Computed values

1. ordered Ta1.5Nb0.5O5 [#38]: DFT-HSE06 calculated min. direct gap 4.268 eV
2. magnesium germanium nitride (MgGeN2) [#166], ε_[0001] = -0.8%, uniaxial: PBE+D3+SOC calculated min. direct gap 2.666 eV [lab value: MgGeN2 (Pna21): band gap = 4.28 eV (film, optical transmittance)]
3. HfNF [#2]: DFT-PBE calculated min. direct gap 3.024 eV
4. wurtzite indium monophosphide, P = 1 GPa: GLLB-SC calculated min. direct gap 1.369 eV [lab value: InP (P63mc): band gap = 1.42 eV (nanostructure, 300 K, photoluminescence)]